Simulation summary

[r2SCAN+D3(BJ)] C34H16 (space group P2_1/c, No. 14), -0.75% biaxial strain in the (001) plane: atomic volume = 8.9 Å3/atom [measured: unstrained C34H16 (P21/c): volume 9.23 Å³/atom (100 K, diffraction)]